Ta2AlC MAX phase (P6_3/mmc), +2.4% biaxial strain in the (10-10) plane, other dimensions held by DFT (PBEsol) (remark: without LO-TO splitting) -> top zone-centre optical mode 667 cm-1
InSb3SeTe5 (Pm) by r²SCAN+D3(BJ) -> V/N 31.5 Å3/atom
orthorhombic Ag3AuCu2Sn2 intermetallic (Amm2) by SevenNet-0 (machine-learned potential) -> V/N 17.9 Å3/atom
O3-sodium cobalt oxide (R-3m), -1% biaxial strain in the (0001) plane by DFT (LDA) -> E_strain 2.310 meV atom⁻¹, average of the two in-plane principal stresses (tension taken as positive) -4.209 GPa
spinel hafnium(IV) nitride by DFT (r2SCAN) -> direction-averaged optical dielectric constant 8.003, directionally averaged long-wavelength refractive index 2.829, birefringence Δn (n_e − n_o) 0.000
NbNi6Si (P-6m2) by DFT (r2SCAN) -> basal-plane resistivity due to electron-phonon scattering at room temperature 33.96 micro-ohm cm, 300 K lattice-scattering resistivity along c 9.777 micro-ohm cm, electron-phonon interaction constant lambda 0.133, electronic MFP λ_e (T = 300 K) 11.12 nm
CsFeF6 (R-3m) by hybrid DFT (HSE06) (remark: without LO-TO splitting) -> top zone-centre optical mode 686 cm-1
Ga4Sb3P (P-43m) by hybrid DFT (HSE06) -> computed E_g 0.54 eV
rhombohedral rubidium yttrium indium bromide (RbYIn2Br6) (R3) by DFT (r2SCAN) (remark: without LO-TO splitting) -> top zone-centre optical mode 179 cm-1
cubic Cu3Ge (copper germanide) (Pm-3m) by optB88-vdW -> V/N 13.0 Å3/atom
antiperovskite Sc3InN (Pm-3m) by AM05 -> V/N 17.4 Å3/atom [expt.: volume = 17.60 Å³/atom (diffraction)]
Sr2ZrMnO6 (Fm-3m) by DFT (PBEsol) (remark: not the ground state) -> net magnetic moment μ 0.30 μB/atom
Zn4InGaO7 (P63/mmc), -2.4% biaxial strain in the (0001) plane by DFT (PBEsol) (remark: doubtful) -> direction-averaged optical dielectric constant 4.754, directionally averaged long-wavelength refractive index 2.180
tetragonal TiCoAgCu intermetallic (P4mm), at 8 GPa by PET-OMat-S (machine-learned potential) -> V/N 13.4 Å3/atom
trigonal ordered Cd0.125Mg0.875O (P3m1) by DFT (LDA) -> direction-averaged optical dielectric constant 3.266, directionally averaged long-wavelength refractive index 1.807, birefringence Δn (n_e − n_o) 0.032
RhPdZnAl (P4mm), -1.5% uniaxial strain along [110] by rVV10 -> computed E_g 0.00 eV